Compound; Symmetry; Functional; Rigidity modulus [GPa]; Elastic modulus [GPa]; expt.
Ga₆Ni₄Fe; Immm; r2SCAN meta-GGA; 68; 177; -
Ru₂InO₆; P4₂/mnm; r2SCAN meta-GGA; 89; 237; -
KNa2Sc2TiSe6; P-1; r2SCAN meta-GGA; 31; 75; -
Sc₄FeMn₃Cu₄Lu₄O₂₀; Pm; r²SCAN+U; 49; 134; -
Ti6CrFe5N2; Imma; r2SCAN meta-GGA; 120; 293; -
TiZnLiF₇; R3; r2SCAN meta-GGA; 6; 15; -
TiTcO4; Cmmm; r2SCAN meta-GGA; 102; 269; -
Cr₂O₃; R3̄c; r²SCAN+U; 120; 308; shear modulus = 129 GPa, Young's modulus = 283 GPa (bulk oxide)
Tl4SnTe3; I4/mcm; r²SCAN+rVV10; 18; 46; -
Ca3Cu8O11; P2/m; r²SCAN+U+rVV10; 50; 131; -
MnNb₃; Pm3̄n; r2SCAN meta-GGA; 84; 214; -
NbO-type ReN; -; r2SCAN meta-GGA; 199; 511; -
Ga₂O₃; Immm; r2SCAN meta-GGA; 94; 241; Ga2O3 (β, C2/m): shear modulus = 88 GPa (298 K, Voigt average of measured single-crystal stiffnesses), Young's modulus = 228 GPa (single crystal)
SrV2O5; P212121; r²SCAN+U; 44; 110; -
Co₃Si; Cmcm; DFT (PBEsol); 129; 330; -
Ti2TcO6; P2/m; r2SCAN meta-GGA; 95; 249; -
Mn2SiO4; Pnma; r²SCAN+U; 53; 140; shear modulus = 54.6 GPa (olivine, single crystal, 298 K, Hill average of single-crystal constants, resonance)
CdY₂S₄; I4̄m2; r²SCAN+rVV10; 35; 91; -
Pt₂Ni₂Fe; Cmmm; r2SCAN meta-GGA; 88; 233; -
TcRe₂O₆; P3̄1m; r²SCAN+U; 139; 357; -
LiNa₅B₆O₁₂; C2; r2SCAN meta-GGA; 22; 59; -
Ru₂Co; P3̄m1; r2SCAN meta-GGA; 128; 334; -
Rh₃GaFeCu₃O₉; P3m1; r²SCAN+U+rVV10; 49; 136; -
AlCuS₂; P4̄2m; r2SCAN meta-GGA; 22; 54; -
BiGaCdSe; R3m; r²SCAN+D4; 20; 53; -
Pd₇Mn₁₃Si; Imm2; r2SCAN meta-GGA; 43; 114; -
HfCuO₃; P6₃cm; r²SCAN+U; 58; 159; -
Al₂ZnSe₄; Imma; r2SCAN meta-GGA; 37; 95; -
Zr5Co3C; P4/mmm; r2SCAN meta-GGA; 73; 187; -
Cs23Ti12O35; P1; r²SCAN+U; 12; 33; -
Bi₂O₃; P31c; DFT (PBEsol); 35; 84; Bi2O3 (β (tetragonal)): Young's modulus = 90 GPa (490 nm film on fused quartz, (021) oriented, nanoindentation)
GaZnPt₂; I4/mmm; r2SCAN meta-GGA; 50.5; 139; -